Computed values

Calculations on Y2MnN3 (Immm) with r2SCAN yield an elastic constant (C44) of 168 GPa, an elastic constant (C55) of 80.6 GPa and an elastic constant (C66) of 84.9 GPa.
Calculations on Ca3NiZn2 (Pnma) with r2SCAN yield a field gradient Vzz (Ni) of 1.48 ×10²¹ V/m², a field gradient's asymmetry (Ni) of 0.06, a quadrupole coupling size (Ni) of 5.82 MHz and a highest NQR line (Ni) of 2.91 MHz.
Calculations on Hg6As2ICl2 (P-1) with r²SCAN+rVV10 yield a states at the Fermi level per eV per atom of its element (Hg 5d) of 0.005, a states at the Fermi level per eV per atom of its element (As 4s) of 0.013, a states at the Fermi level per eV per atom of its element (As 4p) of 0.085, a states at the Fermi level per eV per atom of its element (I 5p) of 0.021 and a states at the Fermi level per eV per atom of its element (Cl 3p) of 0.005.
With r²SCAN + spin-orbit coupling, we obtain for Ba2BiInO6 (Pn-3) a valence spin splitting of 0.00 meV, a valence spin splitting coefficient α of 0.00 eV Å, a conduction spin splitting of 0.00 meV and a conduction spin splitting coefficient α of 0.00 eV Å.
Calculations on CaY2Pt3 (P4/mmm) with r2SCAN yield an absorption of a small sphere in water (400 to 700 nm) of 30 μm²/μm³ and an absorption of a small sphere in water (700 to 1350 nm) of 7.1 μm²/μm³.
With r²SCAN+U+rVV10, we obtain for Ca2YbCu2O4Br2 (I4/mmm) a mean Bader basin volume (Ca) of 12.7 Å³, a mean Bader basin volume (Yb) of 12.4 Å³, a mean Bader basin volume (Cu) of 10.1 Å³, a mean Bader basin volume (O) of 11.7 Å³ and a mean Bader basin volume (Br) of 34.0 Å³.
With r2SCAN, we obtain for La3YMg4 (P4/mmm) a bulk modulus of 36 GPa.
Calculations on SrMg11 (I4_1/amd) with r2SCAN yield a mean Bader charge (Sr) of 1.33 e.
With r2SCAN, we obtain for Ba2AgGa7 (P-4m2) a unscreened plasma energy of free electrons of 4.16 eV, a least unscreened plasma energy over polarisations of 2.89 eV, a lowest plasmon of 11.74 eV, a plasmonic quality −ε1/ε2 at 633 nm of 0.02, a sunlight absorbed by an opaque piece of 39 % and a daylight through a 10 nm film of 20 %.
With r²SCAN+rVV10, we obtain for Y6Sn2BiTe3 (C2/m) a formation energy of -1.33 eV/atom.
Calculations on Ba2SiAs2 (P2_1/c) with r²SCAN+rVV10 yield an energy above hull of 0.0 meV/atom, a cohesive energy of 4.21 eV/atom and a density of 4.91 g/cm³.
With r2SCAN, we obtain for Sc4Mg5Ag2 (P2/m) a width of hyperbolic range of 0.00 eV and a mean interband ε2 from 800 to 2500 nm of 43.
With r2SCAN, we obtain for coesite (silica) a hole mass (at 18° from c) of 2.3 m_e, a hole mass (along b) of 3.4 m_e and a hole mass (at 18° from the normal to the bc plane) of 9.1 m_e.
With r2SCAN, we obtain for MgCoSn2 (Cmcm) an elastic constant (C44) of 41.4 GPa, an elastic constant (C55) of 70.7 GPa and an elastic constant (C66) of 34.1 GPa.
With r2SCAN, we obtain for ordered Ba0.5Sr0.5RuGe (P4mm) an absorption of a small sphere in water (400 to 700 nm) of 18 μm²/μm³ and an absorption of a small sphere in water (700 to 1350 nm) of 7.3 μm²/μm³.
With r²SCAN shifted to the HSE06 gap, we obtain for Sm3OSF5 (Pm) (remark: 4f levels left out) an onset of direct absorption at 1 per μm of 5.01 eV, a computed onset above band gap of 0.31 eV, an onset of direct absorption at 10 per μm of 5.18 eV, a direct absorption at 589 nm of 0.00 per μm and an efficiency of an ideal solar cell 0.5 μm thick by direct absorption of 0.0 %.
With r²SCAN+U, we obtain for BaVMoO6 (C2) a site moments (V) of 0.77 μB and a site moments (Mo) of 0.07 μB.
Calculations on ScHf3 (Pmm2) with r2SCAN yield a nearest neighbours (Hf–Hf) of 3.12 Å and a nearest neighbours (Sc–Hf) of 3.13 Å.
With r2SCAN, we obtain for Pd3Pt3Zn (P63/m) a magnetisation of 0.14 T and a spin polarisation at Fermi level of -39 %.
Calculations on Zr2FePtBi2 (I-42d) with r2SCAN yield a r2SCAN gap without the coupling of 0.92 eV.
Calculations on La5SnTe4 (I4/m) with r²SCAN+rVV10 yield a computed band gap of 0.00 eV.
With r2SCAN, we obtain for Sr2Ca3Pd2 (C2/m) a shear modulus of 12.5 GPa, a Young's modulus of 32.2 GPa, a Poisson ratio of 0.29, a density of 3.68 g/cm³, a hydrostatic bulk modulus of 23.7 GPa and a universal anisotropy index of 1.4.
With r2SCAN, we obtain for LaRuSn3 (I4mm) a volume of 25.2 Å³/atom. When LaRuSn3 (Pm-3n) is measured, the volume is 23.34 Å³/atom (diffraction).
Calculations on Ti2Co2Sn (R-3m) with r2SCAN yield a volume of 14.5 Å³/atom.